First-principles data

## Hf3TiNb2N6 [C2/m]
PET-OMAD-S (machine-learned potential) results
volume per atom: 10.8 Å³ per atom

## rhombohedral BiSbTe<sub>3</sub> [No. 160]
PBE+D3 results
volume per atom: 33.4 Å³ per atom

## cubic ordered ZnSe<sub>0.75</sub>S<sub>0.25</sub> [No. 215]
PBEsol+D3(BJ) results
volume per atom: 20.8 Å³ per atom

## cubic strontium nickel tungstate [No. 225]
GGA-PBEsol results
volume per atom: 12.1 Å³ per atom
experiment: Sr2NiWO6 (I4/m): volume = 12.22 Å³/atom (diffraction)

## monoclinic Co<sub>6</sub>Pd [No. 12]
MACE-MPA-0 (machine-learned potential) results
volume per atom: 11.7 Å³ per atom

## orthorhombic TaW<sub>2</sub> [No. 69]
GGA-PBEsol results
volume per atom: 16.2 Å³ per atom

## orthorhombic PtNiGeSi [No. 26]
MACE-MPA-0 (machine-learned potential) results
volume per atom: 14.4 Å³ per atom

## monoclinic LaTaO<sub>4</sub> (lanthanum tantalate) [No. 13]
GGA-PBEsol results
volume per atom: 13.5 Å³ per atom
experiment: LaTaO4 (Cmc21): volume = 13.72 Å³/atom (diffraction)